Computed values

We ran optB88-vdW on RuSi2 (Fm-3m) and found that its volume is 15.5 Å³/atom. We ran DFT-LDA on wurtzite BP and found that its volume is 11.3 Å³/atom. Experimentally, BP (F-43m) has a volume of 11.77 Å³/atom (diffraction). We ran r2SCAN meta-GGA on MgS (P3m1) (+2% biaxial strain in the (0001) plane) and found that its volume is 23.2 Å³/atom. Experimentally, unstrained MgS (Fm-3m) has a volume of 17.61 Å³/atom (diffraction). When Sr2TiMoO6 (I4/m) is calculated with r2SCAN meta-GGA (remark: doubtful), the volume is 12.3 Å³/atom.